| Formula | Space group | Case | expt. | Method | Remark | Highest-frequency Γ mode without LO–TO splitting [1/cm] |
|---|---|---|---|---|---|---|
| ordered In₀.₅Ga₀.₅Se | R3m | 6 GPa | - | SevenNet-0+D3(BJ) (machine-learned potential) | without LO-TO splitting | 288 |
| CuPdNiZn | F-43m | - | - | PET-OMat-S (machine-learned potential) | without LO-TO splitting | 223 |
| LaYAl₂O₆ | I-42m | - | - | SevenNet-l3i5 (machine-learned potential) | without LO-TO splitting | 722 |
| Pd4GeSi3 | Pm | - | - | PET-OMat-S (machine-learned potential) | without LO-TO splitting | 351 |
| Cd₃SnS₄ | Cmmm | - | - | PET-OMat-S (machine-learned potential) | without LO-TO splitting | 236 |
| ZrSi₅N₈ | I-4 | in the unit cell of GeSi₅N₈ | - | PET-MAD-S 1.6 (machine-learned potential) | without LO-TO splitting | 1081 |
| Ti₂MoAl₅ | Pmm2 | - | - | PET-OMAD-S (machine-learned potential) | without LO-TO splitting | 366 |
| Fe₃CoPdAu | Amm2 | - | - | EAM (force field) | without LO-TO splitting | 238 |
| fluorite-type MgF2 | Fm-3m | - | MgF2 (rutile, P42/mnm): highest zone-centre phonon = 511.2 cm⁻¹ (single crystal, 300 K, Raman spectroscopy) | r²SCAN | without LO-TO splitting | 408 |
| FeCoNi | I4mm | - | - | SevenNet-l3i5 (machine-learned potential) | without LO-TO splitting | 289 |
| Ni₂AlGe | Fm-3m | in the unit cell of Ni₂MnGe | - | PET-OMat-S (machine-learned potential) | without LO-TO splitting | 291 |
| MnSn₃Te₄ | Pm-3m | - | - | SevenNet-0 (machine-learned potential) | not the ground state; without LO-TO splitting | 62 |